Calculated properties

Compound & Symmetry & lab value & Functional & Atomic volume [Å³ per atom] \\
\hline
Ba6RhO & P-31m & - & r2SCAN+rVV10 & 46.2 \\
CaTi2N3 & Immm & - & r²SCAN & 11.8 \\
Pb2SeI2 & R-3m & - & r2SCAN+rVV10 & 36.5 \\
FrBH4 & F-43m & - & r²SCAN & 17.6 \\
Zn$_{16}$AgSc$_{2}$ & R3m & - & r²SCAN & 15.1 \\
Pd2CrTe6 & C2/m & - & r2SCAN+rVV10 & 26.8 \\
MnHoO$_{3}$ & Pnma & MnHoO3 (P63cm): volume = 12.43 Å³/atom (diffraction) & r2SCAN+U & 11.2 \\
VSrKO$_{4}$ & P2$_{1}$2$_{1}$2$_{1}$ & volume = 15.72 Å³/atom (diffraction) & r²SCAN & 15.4 \\
Ga$_{3}$Zn$_{4}$Sr$_{2}$Si & P$\bar{4}$m2 & - & r²SCAN & 19.9 \\
Cu$_{3}$NbP$_{4}$O$_{16}$ & Pm & - & r²SCAN & 11.7 \\
SnLa$_{4}$As$_{2}$S & P2/m & - & r2SCAN+rVV10 & 29.9 \\
PtAsTe$_{4}$ & C2/m & - & r2SCAN+rVV10 & 26.2 \\
Ti3MoPd & Cmcm & - & r²SCAN & 15.7 \\
AlFe$_{4}$Hf & F$\bar{4}$3m & - & r²SCAN & 13.4 \\
Sn$_{4}$Ni$_{4}$Sr$_{3}$ & Immm & - & r²SCAN & 23.7 \\
CsICl$_{2}$ & R$\bar{3}$m & volume = 35.27 Å³/atom (diffraction) & r2SCAN+rVV10 & 34.3 \\
Sc4SnSbO & Cmcm & - & r²SCAN & 20.1 \\
FeSb & Pmma & - & r2SCAN+rVV10 & 19.6 \\
CsNa3P4O12·4H2O & Imm2 & volume = 12.39 Å³/atom (diffraction) & r²SCAN & 12.1 \\
Bi$_{4}$AlSr$_{4}$ & P4$_{2}$/nmc & - & r2SCAN+rVV10 & 36.4 \\
Sr$_{2}$Cs$_{3}$Br$_{4}$Cl$_{3}$ & Imm2 & - & r2SCAN+rVV10 & 40.1 \\
Pt5Zn6 & Immm & - & r²SCAN & 14.9 \\
C$_{6}$H$_{6}$IKO$_{4}$S & P2$_{1}$/c & volume = 13.53 Å³/atom (296 K, diffraction) & r2SCAN+rVV10 & 12.7 \\
Al$_{4}$RhCa & Pmma & - & r²SCAN & 18.4 \\